Computed values

Cu2InBS4 in I-4, No. 82; r2SCAN; computed E_gap: 1.56 eV
Nb3SiC in Cmcm, No. 63; r2SCAN; computed E_gap: 0.00 eV
Pd3Bi2 in Ibam, No. 72; r2SCAN; computed E_gap: 0.00 eV
Mg2CdZnS4 in Pmn2_1, No. 31; HSE06; computed E_gap: 3.54 eV
delafossite copper indium oxide; DD-r²SCANH with spin-orbit coupling; computed E_gap: 2.23 eV
SnB2O3F2 in P31m, No. 157; rev-vdW-DF2; computed E_gap: 4.56 eV; vs measured: band gap = 5.1 eV (powder, UV-vis reflectance)
AcBiO3 in P21/c; r²SCANh; computed E_gap: 2.97 eV
MgTe2O5 in Pbcn, No. 60; r²SCANh; computed E_gap: 3.38 eV
Sc2GeS in I4_1/amd, No. 141; HSE06; computed E_gap: 0.00 eV
cinnabar cadmium(II) telluride; HSE06+D3; computed E_gap: 1.07 eV; vs measured: CdTe (zincblende, F-43m): band gap = 1.4 eV
MgHgSe2 in I-42d, No. 122; HSE06; computed E_gap: 1.69 eV
caesium hypophosphite in Pnma, No. 62; QSGW; computed E_gap: 10.42 eV
Ba2SrWO6 in C2/m, No. 12; HSE06; computed E_gap: 4.32 eV
LuZnAsO in P4/nmm; HSE06; computed E_gap: 1.69 eV
YRhO3 in Pnma, No. 62; HSE06; computed E_gap: 2.63 eV
CIPS (copper indium phosphorus sulfide) in Cc, No. 9; r²SCAN+rVV10; computed E_gap: 1.92 eV
Rb2Te3 in Pnma; HSEsol; computed E_gap: 1.33 eV
CaMoO3 in Pnma, No. 62; r²SCAN+U+rVV10; computed E_gap: 1.25 eV
YMoF6 in R-3, No. 148; r²SCANh; computed E_gap: 4.25 eV
In6Pb in R-3, No. 148; r2SCAN; computed E_gap: 0.00 eV
MgCdSe2 in Pna2_1, No. 33; HSEsol; computed E_gap: 2.54 eV
YWN3 in C2/c; G0W0 with spin-orbit coupling; computed E_gap: 3.47 eV
MoTe4Br in P-1, No. 2; HSE06; computed E_gap: 1.32 eV
CaFeSi2O6 in C2/c; r2SCAN; computed E_gap: 0.86 eV
InAsO3 in Pnma, No. 62; HSEsol; computed E_gap: 3.35 eV
AgCuHgGeTe4 in I-4, No. 82; r²SCAN+rVV10 (remark: without spin-orbit coupling); computed E_gap: 0.00 eV
wurtzite indium monophosphide in P6_3mc, No. 186; HSE06; computed E_gap: 1.44 eV; vs measured: InP (P63mc): band gap = 1.42 eV (nanostructure, 300 K, photoluminescence)
Ba2PrSbO6 in R-3, No. 148; r²SCANh (remark: 4f levels left out); computed E_gap: 5.76 eV
potassium pentavanadate in P31m, No. 157; r²SCAN+rVV10; computed E_gap: 2.45 eV
Sr2SiO4 in Imma; HSE06; computed E_gap: 4.80 eV
Cu2Al2TeSe3 in C2, No. 5; DD-r²SCANH with spin-orbit coupling; computed E_gap: 2.21 eV
MnCrF5 in C2/c, No. 15; r²SCAN+U; computed E_gap: 2.41 eV